{"compound": "BaLiSe3Y", "space_group": "P2_1/m, monoclinic", "method": "HSE06", "V/N [Å³/atom]": 27.7}
{"compound": "NbPdTa", "space_group": "P4/nmm, tetragonal", "method": "MS-B86bl", "V/N [Å³/atom]": 16.8}
{"compound": "AsB2P", "space_group": "I-42d, tetragonal", "system": "-0.8% strain applied along the [001] axis", "method": "PBEsol", "V/N [Å³/atom]": 12.5}
{"compound": "ordered BaCl1.5Br0.5", "space_group": "P-3m1, trigonal", "method": "SevenNet-0 (machine-learned potential)", "V/N [Å³/atom]": 30.1}
{"compound": "SrCa3Cu4", "space_group": "P3m1", "method": "PET-OMAD-S (machine-learned potential)", "V/N [Å³/atom]": 26.8}
{"compound": "ordered TiP0.5Sb0.5", "space_group": "P6_3/mmc, hexagonal", "system": "+2% strain applied along the [11-20] axis", "method": "PET-OMat-S (machine-learned potential)", "V/N [Å³/atom]": 18.3}
{"compound": "Ge2HfNiPd2", "space_group": "P-4m2, tetragonal", "method": "r²SCAN", "V/N [Å³/atom]": 16.1}
{"compound": "YZnPb2", "space_group": "P4/nmm", "method": "PET-OMAD-S (machine-learned potential)", "V/N [Å³/atom]": 24.2}
{"compound": "Al4Co2Cu", "space_group": "R-3m, rhombohedral", "method": "MACE-MPA-0 (machine-learned potential)", "V/N [Å³/atom]": 13.1}
{"compound": "tetradymite-type Bi2Se2Te", "system": "+3.6% strain applied along the [0001] axis", "experiment": "unstrained Bi2Se2Te (R-3m): volume 29.43 Å³/atom (diffraction)", "method": "GFN1-xTB (tight binding)", "V/N [Å³/atom]": 27.8}
{"compound": "BaCa3Cu2Rh6", "space_group": "R3m, rhombohedral", "system": "-3.6% strain applied along the [0001] axis", "method": "r²SCAN", "V/N [Å³/atom]": 17.6}
{"compound": "ordered Ge0.5Si3.5C", "space_group": "Cm, monoclinic", "method": "PET-OMat-S (machine-learned potential)", "V/N [Å³/atom]": 16.3}